Simulation summary

| formula | symmetry | system | functional | remark | result | observed |
|---|---|---|---|---|---|---|
| (100) Pb2SeTe surface | I4_1/amd, #141 | 15.7 Å thick film | HSE06 | - | computed Eg^dir 1.016 eV | bulk PbSe0.5Te0.5 (alloy, Fm-3m): band gap 0.3 eV (300 K, optical gap) |
| Au2RhSc | P4/mmm, #123 | Mg on the Sc site, substitution level 1/8 | r2SCAN | - | N(E) within ~0.4 eV of EF 0.173 states/eV per atom | - |
| Cu2O2Sr | I4_1/amd, #141 | Cd on the Cu site, 25% Cd substitution | r2SCAN | - | change in average atomic volume 15.36 % | - |
| Ag3Au2La3 | P31m, #157 | Pd on the Au site, substitution level 1/6 | PET-OMAD-S (machine-learned potential) | - | substitution energy -0.1 eV | - |
| (11-20) AsGa2In2Sb3 surface | P3m1, #156 | 6.6 Å thick film | LDA | - | computed band gap 0.6 eV | - |
| HgFeC4N4S4 | I-4 | - | r2SCAN+rVV10 | - | largest atomic spin magnetic moment 3.360 μ_B | - |
| Al2As2InP | P3m1, #156 | neutral As-on-In antisite (next to 3 As and 1 P), 48-atom host supercell | HSE06 | - | computed max. energy gap near EF 0.930 eV; computed gap between the highest occupied and lowest unoccupied levels 0.930 eV | - |
| (311) Rh3V surface | Pm-3m, #221 | 5.7 Å thick film | r2SCAN | - | vacuum work function 4.4 eV | - |
| Al2As3B3Sb2 | C2, #5 | - | r2SCAN | - | N(E) within ~0.4 eV of EF 0.073 states/eV per atom | - |
| LaMg3 | - | (0001) thin film, ≈8 Å thick, La → Ca substitution at the outermost La sites | HSE06 | - | computed band gap 0.0 eV | - |
| SrCa5Mg4 | P4/mmm | Na substituting for Ca (site 2 of 3), 1 in 20 | HSE06 | doubtful: it includes the strain energy of another functional's geometry | substitution energy 0.4 eV | - |
| α-PbO2-type GeO2 | Pbcn | Na substituting for Ge, 1 in 16 | HSE06 | - | computed max. energy gap near EF 1.814 eV; computed gap between the highest occupied and lowest unoccupied levels 1.489 eV; M_tot per cell 3 μ_B; largest atomic spin magnetic moment 0.674 μ_B | undoped GeO2 (rutile, P42/mnm): optical gap 5.35 eV (direct-allowed transition) |
| Mg4Ag3In | P4/mmm | Tl substituting for In, 1 in 4 | HSE06 | - | N(E) within ~0.4 eV of EF 0.234 states/eV per atom | - |
| PPd5Zn | P4/mmm, #123 | - | OFR2 | - | N(E) within ~0.4 eV of EF 0.483 states/eV per atom | - |
| (110) LaRh4Sc5 surface | P4/mmm, #123 | 9.1 Å thick film | rMS-RPBEl | - | vacuum work function 3.5 eV | - |
| (10-10) Pd2Sc3Zn3 surface | P-62m, #189 | 6.0 Å thick film | r2SCAN | - | surface formation energy 1.6 J/m2 | - |
| CrIr2 | Cmcm, #63 | - | PET-OMat-S (machine-learned potential) | - | bulk elastic modulus 328 GPa | - |
| δ-WN | P-6m2 | La substituting for W, 12.5% La | PBEsol | - | N(E) within ~0.4 eV of EF 0.445 states/eV per atom | - |
| La3Se2S | P-3m1 | neutral Se interstitial, 24-atom cell | r2SCAN+rVV10 | - | N(E) within ~0.4 eV of EF 0.487 states/eV per atom | - |
| PSZr | C2/m, #12 | neutral vacant S site, 30-atom host supercell | LDA | - | N(E) within ~0.4 eV of EF 0.225 states/eV per atom | - |
| KCaSbI6 | P312 | (11-20) surface, 7.8 Å film | HSE06 | - | computed band gap 3.2 eV | - |
| Al6GaP7 | R3, #146 | In on the Al site (site 2 of 2), substitution level 1/12 | mBJ | - | computed max. energy gap near EF 2.421 eV; computed gap between the highest occupied and lowest unoccupied levels 2.421 eV | - |
| (001) GeHfMo surface | Pnma, #62 | 8.3 Å thick film | r2SCAN | - | vacuum work function 4.4 eV | - |
| CdO2Zn | Cmmm, #65 | neutral vacant O site (next to 2 Zn), 32-atom host supercell | r2SCAN | - | maximum displacement of a host atom from its unrelaxed position 0.359 Å | - |
| Ta12IrRh3 | Fm-3 | - | r2SCAN | - | atomic volume 17 Å³/atom | - |
| Nb3SSe | Cmcm, #63 | - | MS-B86bl | doubtful: it includes the strain energy of another functional's geometry | mixing energy relative to Nb3Se2 and Nb3S2 in the I4/mmm structure -6.350 meV atom⁻¹ | - |
| CoCu4 | - | (0001) film, about 10 Å thick ({111} on the underlying cubic axes), with Ag for the outermost Cu | r2SCAN | - | N(E) within ~0.2 eV of EF 0.382 states/eV per atom; spin polarisation near the Fermi level -28.56 %; largest atomic spin magnetic moment 1.903 μ_B | - |
| (110) Pb3S4SeSn2 surface | I4mm, #107 | 11.7 Å thick film | HISS | - | computed Eg^dir 1.274 eV | - |
| CaO4Tl2 | Cmcm, #63 | neutral vacant Tl site, 42-atom host supercell | HISS | doubtful | computed max. energy gap near EF 0.733 eV | - |
| Al5As7Ga2 | Cm, #8 | - | r2SCAN+D3(BJ) | - | computed max. energy gap near EF 1.784 eV; computed gap between the highest occupied and lowest unoccupied levels 1.784 eV | - |
| CaMgYZn | F-43m, #216 | - | MS1 | - | N(E) within ~0.2 eV of EF 0.650 states/eV per atom; mean carrier speed at the Fermi energy 4.875 10⁵ m/s | - |
| 6H-perovskite Ba3CaO9Ru2 | - | - | r2SCANh | not the ground state | computed max. energy gap near EF 1.496 eV; computed gap between the highest occupied and lowest unoccupied levels 1.496 eV; largest atomic spin magnetic moment 1.354 μ_B | - |